Simulation summary

When VTa5 (space group Cmmm) (+0.75% biaxial strain parallel to (010)) is calculated with PBEsol+DMFT, the calculated band gap is 0.00 eV. When NiMo (space group P4/mmm) is calculated with LDA, the calculated band gap is 0.00 eV. We ran HISS on NiCo3Rh2Ti2 (space group Fmmm) (uniaxially strained by -1.2% along [001]) and found that its calculated band gap is 0.00 eV. When PtMn (space group Pm-3m) (on the lattice of NiMn) is calculated with GW (G0W0@PBE), the calculated band gap is 0.00 eV. Experimentally, unstrained PtMn (P4/mmm) has a band gap of 0 eV (metallic, no gap). When Sr2MgMoO6 (space group I4/m) is calculated with HSE12, the calculated band gap is 4.07 eV. Experiment gives Sr2MgMoO6 (I4/m) a band gap of 2.7 eV (powder, diffuse reflectance). We ran HSE06 on In4NP2As (space group R3m) (at 2 GPa) and found that its calculated band gap is 0.00 eV. We ran revM11 on Al2CO (space group P-4m2) (+4.5% biaxial strain parallel to (001)) and found that its calculated band gap is 7.90 eV. When BeCd2Te3 (space group P3m1) (-2.4% biaxial strain in the (0001) plane) is calculated with GW (G0W0@r²SCAN), the calculated band gap is 1.93 eV.